Simulation summary

[PBEsol] magnesium copper oxide MgCu4O5 in I-4: calculated band gap = 0.0 eV
[PBE+D3(BJ)] ordered NaCl0.8Br0.2 in R-3m, +2.4% (11-20) biaxial strain: calculated band gap = 4.1 eV
[PBE] iron germanide FeGe2 in Fmmm, +4.5% shear, axes [100] and [001]: calculated band gap = 0.0 eV; vs experimental value: unstrained FeGe2 (I4/mcm): band gap = 0 eV (metallic, no gap)
[BLYP] lead titanium tin oxide Pb2TiSnO6 in Fm-3m, +2% uniaxial deformation along [110], cell otherwise fixed: calculated band gap = 2.0 eV
[LDA] Ni-Ag-Zn compound Ni4AgZn5 in P4/mmm, under uniaxial strain of +1.5% in the [110] direction: calculated band gap = 0.0 eV
[PBE] aluminum molybdenum carbide AlMoC in P31m: calculated band gap = 0.0 eV
[TPSS] barium cobalt arsenide BaCo2As2 in I4/mmm, 20 GPa: calculated band gap = 0.0 eV
[HSE06@PBE] barium calcium zirconium oxide BaCaZr2O6 in I-42m: calculated band gap = 5.6 eV
[PBE0] ordered Ge0.25Si0.75O2 in P312, ordered P312 structure with 38% unlike-atom pairs: calculated band gap = 7.2 eV
[PBEsol] barium titanium tin oxide Ba2TiSnO6 in Fm-3m (remark: doubtful): calculated band gap = 2.9 eV
[optB88-vdW] rubidium lithium oxide RbLiO in P6_3/mmc: calculated band gap = 2.3 eV
[PBE] Cr in I-43m: calculated band gap = 0.0 eV; vs experimental value: Cr (bcc, Im-3m): band gap = 0 eV (a metal, no gap)
[PBE0@PBE] SnGeSSe in Pm: calculated band gap = 1.5 eV
[PBE0] magnesium zinc scandium oxide MgZnSc4O8 in F-43m, under uniaxial strain of +2.4% in the [001] direction: calculated band gap = 6.1 eV
[PBE] rock salt ZrAs, +0.5% (001) biaxial strain: calculated band gap = 0.0 eV; vs experimental value: unstrained ZrAs (P63/mmc): band gap = 0 eV (metallic, no gap)
[HSE06@PBE] CuAu-ordered Ga0.5Al0.5As in P-4m2: calculated band gap = 1.9 eV
[r2SCAN] GeSb2Te4, sheet: calculated band gap = 0.5 eV
[r2SCAN] titanium molybdenum carbide TiMoC2 in R-3m: calculated band gap = 0.0 eV
[HSE03] ThGeO4 in I41/a, +1.5% biaxial strain in the (001) plane, other dimensions held: calculated band gap = 5.6 eV
[PBEsol] Sn2GeMgO4, sheet: calculated band gap = 2.5 eV
[HSE06] ordered FeS0.5Se0.5 in P4mm (remark: doubtful): calculated band gap = 0.0 eV
[GW (G0W0 from LDA)] cubic SrTiO3 in Pm-3m: calculated band gap = 3.5 eV; vs experimental value: band gap = 3.2 eV (powder, photoelectrochemical photocurrent spectrum)
[PBE] pyrite-type CdSe2, +2% (001) biaxial strain: calculated band gap = 0.7 eV
[HSE06] Ga3PSb2 in I-4m2: calculated band gap = 0.8 eV